Simulation summary

According to HSEsol, Sc<sub>3</sub>HfZr<sub>2</sub>P<sub>6</sub> [C2/m, no. 12] has an atomic volume of 18 Å^3/atom.
At the r2SCAN level, Ag2AlInSeS3 [P1] shows an atomic volume of 24 Å^3/atom.
At the SCAN0 level, NaLiSe [R-3m, no. 166] shows an atomic volume of 20 Å^3/atom.
According to PET-OMAD-S (machine-learned potential), bismuth oxysulfide (Bi<sub>2</sub>O<sub>2</sub>S) [Pnnm, no. 58] has an atomic volume of 17 Å^3/atom.
According to PBEsol, NaLiGeF<sub>6</sub> [P312, no. 149] has an atomic volume of 12 Å^3/atom.
At the LDA level, cobalt disilicide (CoSi<sub>2</sub>) [I4/mcm, no. 140] (P = 6 GPa) shows an atomic volume of 11 Å^3/atom. As measured, CoSi2 (Fm-3m) at ambient pressure has a volume of 12.87 Å³/atom (diffraction).
According to PBEsol, LiTl2AlCl6 [Fm-3m, No. 225] has an atomic volume of 23 Å^3/atom.
According to r2SCAN, Al<sub>4</sub>CN<sub>2</sub>O [I-42m, no. 121] (P = 9 GPa) has an atomic volume of 10 Å^3/atom.